Simulation summary

1. trigonal CaMg5Sb4 (calcium magnesium antimonide) (No. 164): r2SCAN mean atomic volume 27 Å3/atom
2. hexagonal SrNi9P5 (strontium nickel phosphide) (No. 194): r2SCAN mean atomic volume 13 Å3/atom
3. CuCdGaS3 (Cm): r2SCAN mean atomic volume 21 Å3/atom
4. orthorhombic Sc3TiN4 (scandium titanium nitride) (No. 65): r2SCAN mean atomic volume 11 Å3/atom
5. hexagonal ordered YTe0.25Se0.75 (No. 194): r2SCAN mean atomic volume 25 Å3/atom
6. hexagonal gallium phosphate (No. 180): r2SCAN mean atomic volume 15 Å3/atom [experimental value: GaPO4 (P3121): volume 12.60 Å³/atom (173 K, diffraction)]
7. orthorhombic Y2Zn5Si (yttrium zinc silicide) (No. 63): r2SCAN mean atomic volume 18 Å3/atom
8. trigonal YZr5N6 (yttrium zirconium nitride) (No. 164): r2SCAN mean atomic volume 12 Å3/atom
9. Sr4Al6O12Te (I-43m): r2SCAN mean atomic volume 18 Å3/atom
10. Ti3Sn (Cmcm): r2SCAN mean atomic volume 18 Å3/atom
11. cubic bismuth germanate (No. 220): r2SCAN mean atomic volume 15 Å3/atom [experimental value: volume 15.22 Å³/atom (diffraction)]
12. trigonal Ni8SiP2 (No. 147): r2SCAN mean atomic volume 11 Å3/atom